Calculated properties

compound  symmetry  system  functional  volume [Å³/atom]  experiment
La2O2Se  P-3m1  at 0.5 GPa  r2SCAN  21  La2O2Se (P-3m1) at ambient pressure: volume 20.44 Å³/atom (diffraction)
Ga₂NAs  P3m1, No. 156  +0.5% equibiaxial strain in (11-20)  PBEsol  17  -
GaIn₃N₃As  P3m1, No. 156  -  PBEsol  17  -
Ta2W2Ti  I4mm  -  r2SCAN+rVV10  17  -
Co₂SbAsO₂  P2₁, No. 4  -  r2SCAN+rVV10  12  -
WOF3  Cmcm  +2.4% biaxial strain in the (100) plane  optB88-vdW  13  -
K2ClBr  P4/mmm  -  PET-MAD-S 1.6 (machine-learned potential)  34  -
Y₂CuAl  P4/mmm, No. 123  -  PBEsol  21  -
IrPS  P213  -  r2SCAN+D3(BJ)-ATM  15  -
Zr₂S₃Se  P-3m1, No. 164  -  rVV10  24  -
PtNiSi  P3m1, No. 156  uniaxial strain ε = +2.4% along [1-100]  r2SCAN  14  -
Ag₂Se₃Mo₃O₁₆  C2, No. 5  -  SevenNet-l3i5 (machine-learned potential)  15  -